Simulation summary

1. Rb2KTcO4 (I-4, No. 82): MACE-MPA-0 (machine-learned potential) V/N 21.5 A^3/atom
2. Cu4Zn2Si2Se5S3 (P1): PET-OMat-S (machine-learned potential) V/N 20.4 A^3/atom
3. Ca2PtO4 (Cmmm, No. 65): DFT-PBEsol V/N 14.3 A^3/atom
4. CaPtAs2O8 (C2/m): DFT-HSE06 V/N 13.2 A^3/atom
5. MgAg2TiSe4 (I-4, No. 82): SevenNet-0+D3(BJ) (machine-learned potential) V/N 25.9 A^3/atom
6. Zn2SnTe3Se (Cm, No. 8): DFT-r2SCAN V/N 30.6 A^3/atom
7. LaVO4 (I41/a, No. 88), initial symmetry I41/a: DFT (LDA) V/N 12.8 A^3/atom [lab value: LaVO4 (P21/c): volume = 13.90 Å³/atom (293 K, diffraction)]
8. MoCu2 (C2/c, No. 15): EAM (force field) V/N 13.8 A^3/atom